First-principles data

1. Cu2CdGeTe4 (space group No. 121): r2SCAN+rVV10, Reuss's bound at 300 K r2SCAN Reuss-averaged bulk modulus at 300 K 52.1 GPa
2. Sc2Fe3Ir (space group No. 166): r2SCAN, Reuss's bound at 300 K r2SCAN Reuss-averaged bulk modulus at 300 K 139.1 GPa
3. Ti5NbO12 (space group No. 12): r2SCAN, Reuss's bound at 300 K r2SCAN Reuss-averaged bulk modulus at 300 K 213.8 GPa
4. BiInTe2 (space group No. 166): r2SCAN+rVV10, Reuss's bound at 300 K r2SCAN Reuss-averaged bulk modulus at 300 K 32.7 GPa
5. Ta3GaC (space group Cmcm): r2SCAN, Reuss's bound at 300 K r2SCAN Reuss-averaged bulk modulus at 300 K 224.7 GPa
6. ordered Mg0.5Zn0.5O (space group No. 156): r2SCAN, Reuss's bound at 300 K r2SCAN Reuss-averaged bulk modulus at 300 K 131.7 GPa
7. orthorhombic indium orthovanadate: r2SCAN, Reuss's bound at 300 K r2SCAN Reuss-averaged bulk modulus at 300 K 80.0 GPa; vs measured: bulk modulus 69 GPa (CrVO4-type)
8. TiNiIr2 (space group P4/mmm): r2SCAN, Reuss's bound at 300 K r2SCAN Reuss-averaged bulk modulus at 300 K 270.6 GPa
9. pyrochlore lutetium stannate: r2SCAN, Reuss's bound at 300 K r2SCAN Reuss-averaged bulk modulus at 300 K 184.2 GPa
10. ZrPtSi (space group No. 62): r2SCAN, Reuss's bound at 300 K r2SCAN Reuss-averaged bulk modulus at 300 K 188.8 GPa
11. Ge2SiO6 (space group No. 72): r2SCAN, Reuss's bound at 300 K r2SCAN Reuss-averaged bulk modulus at 300 K 28.8 GPa
12. La3Ni2B2N3 (space group I4/mmm): r2SCAN, Reuss's bound at 300 K r2SCAN Reuss-averaged bulk modulus at 300 K 144.7 GPa
13. Zr2ReIn (space group No. 123): r2SCAN, Reuss's bound at 300 K r2SCAN Reuss-averaged bulk modulus at 300 K 125.1 GPa
14. BaLa2O4 (space group Fd-3m): r2SCAN+rVV10, Reuss's bound at 300 K r2SCAN Reuss-averaged bulk modulus at 300 K 92.7 GPa
15. La2AlSb4 (space group No. 115): r2SCAN+rVV10, Reuss's bound at 300 K r2SCAN Reuss-averaged bulk modulus at 300 K 55.8 GPa
16. orthorhombic copper germanium selenide: r2SCAN, Reuss's bound at 300 K r2SCAN Reuss-averaged bulk modulus at 300 K 64.4 GPa
17. Sc4AlN3 (space group No. 194): r2SCAN, Reuss's bound at 300 K r2SCAN Reuss-averaged bulk modulus at 300 K 140.5 GPa
18. Sc2ZrN3 (space group No. 71): r2SCAN, Reuss's bound at 300 K r2SCAN Reuss-averaged bulk modulus at 300 K 221.9 GPa
19. YIn3S6 (space group P21/m): r2SCAN+rVV10, Reuss's bound at 300 K r2SCAN Reuss-averaged bulk modulus at 300 K 69.8 GPa
20. FeB-type hafnium monosilicide: r2SCAN, Reuss's bound at 300 K r2SCAN Reuss-averaged bulk modulus at 300 K 153.8 GPa
21. Ba10Bi4O3 (space group No. 139): r2SCAN+rVV10, Reuss's bound at 300 K r2SCAN Reuss-averaged bulk modulus at 300 K 35.9 GPa
22. ScAl2Ge (space group No. 139): r2SCAN, Reuss's bound at 300 K r2SCAN Reuss-averaged bulk modulus at 300 K 86.5 GPa
23. scheelite-type strontium molybdate(VI) (space group No. 88): r2SCAN, Reuss's bound at 300 K r2SCAN Reuss-averaged bulk modulus at 300 K 68.6 GPa; vs measured: bulk modulus 71 GPa (scheelite, powder, 300 K, high-pressure x-ray diffraction)
24. Y2SbSe (space group No. 59): r2SCAN+rVV10, Reuss's bound at 300 K r2SCAN Reuss-averaged bulk modulus at 300 K 70.6 GPa